Simulation summary

Within SevenNet-0 (machine-learned potential), cubic Sr₂SnTiO₆ (Fm3̄m, No. 225) is found to have a cell volume per atom of 13.1 A^3/atom.

cubic SrTiO₃ (Pm3̄m, No. 221) ([110] axis strained uniaxially by -1%) was studied in PW91, where its strain energy Es equals 1.125 meV per atom and its uniaxial stress σ (positive in tension) equals -2.750 GPa.

monoclinic Pt₃Pd₅Ge₈ (Pm, No. 6) was studied in MACE-MPA-0 (machine-learned potential), where its formation energy per atom equals -0.47 eV atom⁻¹.

Within CHGNet 0.3.0 (machine-learned potential), orthorhombic YVO₃ (Imma, No. 74) ([010] axis strained uniaxially by +2%) is found to have a strain energy Es of 1.105 meV per atom and a uniaxial stress σ (positive in tension) of 1.631 GPa.

trigonal Ti₄In₂SiO (P3̄m1, No. 164) was studied in PBE (remark: doubtful: it includes the strain energy of another functional's geometry), where its formation energy per atom equals -0.74 eV atom⁻¹.

Within MACE-MPA-0 (machine-learned potential), tetragonal Ag₂ZnSiSe₄ (I4̄, No. 82) ([100] axis strained uniaxially by +1%) is found to have a cell volume per atom of 25.0 A^3/atom.

YReRu2Si2 (Cmmm) (-2% uniaxial strain along [100]) was studied in PBE, where its strain energy Es equals 5.435 meV per atom and its uniaxial stress σ (positive in tension) equals -5.045 GPa.

Within LDA, tetragonal GeSb₂S₄ (I4̄m2, No. 119) (remark: without LO-TO splitting) is found to have a top zone-centre optical mode of 231 cm⁻¹.

orthorhombic AuSn₈Sb (C222, No. 21) was studied in PBEsol, where its formation energy per atom equals -0.01 eV atom⁻¹.

Within PBEsol, monoclinic ordered Sc₀.₆In₀.₂Ga₀.₂N (Cm, No. 8) ((001)-plane biaxial strain: -1.2%) is found to have a calculated direct band gap of 1.342 eV.

Within PBE, tetragonal PbTiO3 (P4mm) (-1.2% biaxial strain in the (100) plane) is found to have a strain energy Es of 1.596 meV per atom and an average in-plane stress (tensile positive) of -1.401 GPa.

monoclinic Ni₂AuAg (C2/m, No. 12) (collinear AFM, moments changing sign from one (010) plane to the next) was studied in PBE, where its density equals 12.10 g cm⁻³ and its average nearest-neighbor distance ⟨dNN⟩ equals 2.685 Å.

BaPbSn2O6 (Pmm2) was studied in SevenNet-0 (machine-learned potential), where its min. optical phonon freq. at Γ (imag. as negative) equals 39.61 cm⁻¹.

MoSeTe (P-6m2) (-1% biaxial strain in the (0001) plane) was studied in LDA, where its cell volume per atom equals 21.1 A^3/atom.

Within PBEsol, monoclinic Zn₂Sn₃O₈ (C2/m, No. 12) is found to have an effective mass of electrons of 0.23 m0.

FePt2Ni (P4/mmm) was studied in LDA, where its net magnetization equals 1.10 μ_B/atom.

SnGeSiS6 (Cc) (-2% biaxial strain in the (001) plane) was studied in r2SCAN, where its effective mass of electrons equals 0.60 m0.

Within Stillinger-Weber (force field), HgZn5Te6 (Cm) (-1% biaxial strain in the (100) plane) is found to have a strain energy Es of 1.554 meV per atom and an average in-plane stress (tensile positive) of -0.863 GPa.

Within PBEsol, stannite Cu2MnSnS4 (I-42m) is found to have a density of states within about 0.2 eV of the Fermi energy of 0.154 states/eV per atom, a spin polarization near EF of 21.44 % and a maximum atom-resolved spin moment of 3.894 Bohr magnetons. Measurements on it find an ordered moment of 4.28 μB (for Mn, at 2 K, by neutron diffraction, on a single crystal).

rhombohedral Sc₂TiBiO₆ (R3, No. 146) was studied in PBEsol, where its bulk modulus K equals 152 GPa.

δ1-MoN was studied in r2SCAN+rVV10, where its density of states within about 0.2 eV of the Fermi energy equals 0.513 states/eV per atom and its average Fermi velocity equals 6.635 10⁵ m/s.

cubic ZnAg₂Sn (Fm3̄m, No. 225) was studied in PET-MAD-S 1.6 (machine-learned potential) (remark: doubtful: the cell is unstable against strain in DFT), where its elastic constant C11 equals 54.97 GPa, its elastic constant C12 equals 75.99 GPa and its elastic constant C44 equals -0.78 GPa.

Within vdW-DF-cx, orthorhombic PbMgBr₂I₂ (Pmm2, No. 25) (with the lattice vectors of CdMgBr₂I₂) is found to have a calculated direct band gap of 2.394 eV.

Within PBEsol, hexagonal MnBi (P6₃/mmc, No. 194) is found to have a cell volume per atom of 21.7 A^3/atom. Experimentally, it has a volume of 24.50 Å³/atom (diffraction).

Tl6SiGeF14 (Cmmm) (at 3 GPa) was studied in HSE06@PBE, where its calculated direct band gap equals 4.481 eV.

Within r2SCAN, trigonal Mg₄WSiO₈ (P3m1, No. 156) is found to have a cell volume per atom of 11.0 A^3/atom.

Within SevenNet-l3i5 (machine-learned potential), trigonal SnCd₂Se₂Te (P3̄m1, No. 164) is found to have a GH of 19.68 GPa, a Hill-averaged Young's modulus of 52.51 GPa, an elastic constant C11 of 77.00 GPa, an elastic constant C12 of 39.84 GPa, an elastic constant C13 of 41.68 GPa and an elastic constant C33 of 74.02 GPa.

Within SevenNet-0 (machine-learned potential), C40 TaGe₂ ([0001] axis strained uniaxially by +1%) is found to have a cell volume per atom of 16.5 A^3/atom. In the lab, unstrained TaGe2 (P6222) shows a volume of 15.79 Å³/atom (diffraction).

hexagonal SiSb₂O₇ (P6₃/m, No. 176) was studied in MACE-MPA-0 (machine-learned potential), where its formation energy per atom equals -1.66 eV atom⁻¹.

LaZn3Si2 (P6/mmm) (started as P6/mmm) was studied in r2SCAN, where its formation energy per atom equals -0.17 eV atom⁻¹.

Within PBE, rhombohedral ordered In₀.₅Al₀.₅Te (R3̄m, No. 166) is found to have a density of states within about 0.2 eV of the Fermi energy of 0.181 states/eV per atom and an average Fermi velocity of 6.860 10⁵ m/s.

rhombohedral Li₂GeTeO₆ (R3, No. 146) ((112̄0)-plane biaxial strain: -1.5%) was studied in LDA, where its calculated direct band gap equals 1.946 eV. Experiment gives unstrained Li2GeTeO6 (R3) a band gap of 4.65 eV (powder, diffuse reflectance).